First-principles data

crystal, space group, system, method, result, observed
hexagonal boron nitride, -, +1% isotropic strain within the (0001) plane, DFT (LDA), volume 8.9 Å³/atom, unstrained BN (P63/mmc): volume = 9.04 Å³/atom (diffraction)
ordered Sc₀.₇₅Al₀.₂₅N, No. 166, uniaxial [112̄0] strain of -1%, DFT (PBEsol), lattice constant c 30.25 Å; density 4.342 g/cm³; mean distance to the nearest neighbour 2.165 Å; shortest distance from Sc to its first shell of neighbours 2.205 Å; longest distance from Sc to its first shell of neighbours 2.220 Å; mean transverse strain 0.214 %, -